## ZrSiCSn (Pmm2), cell parameters taken from GeSiCSn
LAK results
mean density of states in a window of roughly ±0.2 eV centred on EF: 0.555 states/eV per atom
mean Fermi speed: 3.694 10⁵ m/s

## ordered ZnS0.5Se0.5 (P3m1)
DFT-PBE results
cell volume per atom: 22 Å³/atom

## PtNiGeSi (P21), ε = -2.25% along [100], all other strain components zero
SCAN results
theoretical band-gap energy: 0.0 eV

## tantalum(IV) oxide (P63/mmc)
vdW-DF-cx results
mean density of states in a window of roughly ±0.2 eV centred on EF: 0.898 states/eV per atom

## NaAs (P212121)
DFT-PBEsol results
theoretical minimum vertical band gap: 0.642 eV

## ordered W0.25Mo0.75Te2 (Pmm2)
DFT-PBE results
remark: doubtful: it includes the strain energy of another functional's geometry
E_form: -0.2 eV atom⁻¹

## Mg2CrMnF10 (P21/c)
DFT-r2SCAN results
magnetic moment per atom: 0.5 μ_B/atom

## ordered Si0.75Sn0.25 (P-4m2), ε_biax = +0.8% in the (001) plane
HSE06@PBE results
theoretical minimum vertical band gap: 1.027 eV

## Cs2BaSnI6 (P4/m), +1% biaxial strain in the (001) plane
DFT-PBEsol results
(001) out-of-plane strain: -0.370 %

## WZ indium monophosphide
DFT-PBE results
C33: 119.3 GPa
C44: 25.79 GPa
νH: 0.278
estimated Vickers hardness (empirical correlation): 4.671 GPa
isotropic aggregate VP: 4.687 km s⁻¹
polycrystalline shear wave velocity: 2.599 km s⁻¹
observed: InP (F-43m): transverse speed of sound = 3.08 km/s; InP (cubic, F-43m): Knoop hardness = 535 kgf/mm² (298 K); InP (zincblende, F-43m): Poisson's ratio = 0.369 (single crystal, 300 K, stress and transverse strain within {111} plane, from measured elastic constants, ultrasonic wave velocities), longitudinal speed of sound = 5.13 km/s (300 K)

## Pt2InBi (Pmn21)
rev-vdW-DF2 results
cell volume per atom: 21 Å³/atom

## PbMnTi2O6 (P4/mmm)
MACE-MPA-0 (machine-learned potential) results
frequency of the lowest Γ-point optical mode (negative values denote imaginary frequencies): -196.7 cm^-1

## bismuth sesquioxide (P-3m1)
DFT-r2SCAN results
a-axis length: 3.864 Å
c-axis lattice parameter: 5.941 Å
density: 10.07 g/cm3
average nearest-neighbor distance: 2.373 Å
observed: Bi2O3 (α (bismite), P21/c): density = 9.371 g/cm³ (298 K, X-ray density)

## Cs4NaLiSb2Cl12 (I4/mmm), uniaxial strain ∥ [001]: -1%
HSE06@PBE results
theoretical band-gap energy: 1.7 eV

## Ni4AgZn5 (P4/mmm)
DFT-PBE results
cell volume per atom: 13 Å³/atom

## WMo3S7Te (P3m1)
PBE+D3(BJ) results
E_form: -0.9 eV atom⁻¹

## Fe2Pt3Ni3 (P4mm)
DFT-PBEsol results
magnetic moment per atom: 1.1 μ_B/atom

## aluminum(III) oxide (P3121)
DFT-PBEsol results
remark: without LO-TO splitting
highest phonon wavenumber at q = 0 (without LO–TO splitting): 960 cm^-1
observed: Al2O3 (corundum, R-3c): highest zone-centre phonon = 751 cm⁻¹ (ceramic, Raman backscattering)

## ordered SnS0.5Se1.5 (C2/m)
PBEsol+D3 results
theoretical minimum vertical band gap: 0.541 eV

## CsSnBrI2 perovskite (P4/mmm)
PET-MAD-S 1.6 (machine-learned potential) results
frequency of the lowest Γ-point optical mode (negative values denote imaginary frequencies): 10.89 cm^-1

## InSn (Cmme)
rev-vdW-DF2 results
mean density of states in a window of roughly ±0.2 eV centred on EF: 0.485 states/eV per atom
mean Fermi speed: 10.16 10⁵ m/s

## Hf2CN (C2/m)
vdW-DF-cx results
remark: doubtful: it includes the strain energy of another functional's geometry
E_form: -1.6 eV atom⁻¹

## Cs2LaTa2O8 (P4/mmm), uniaxial strain ∥ [100]: +0.8%
DFT-PBE results
cell volume per atom: 18 Å³/atom

## BaHoFe4O7 (P21)
PBE+U results
cell volume per atom: 14 Å³/atom